MACE-MPA-0 (machine-learned potential) run on BaO2 in I41/amd, #141 finished: cell volume per atom = 30.3 A^3/atom [measured: BaO2 (I4/mmm): volume 16.52 Å³/atom (diffraction)]
HSE06 run on BaSrAg4Ge2Si2 in Amm2, +1.5% biaxial strain in the (001) plane finished: cell volume per atom = 22.1 A^3/atom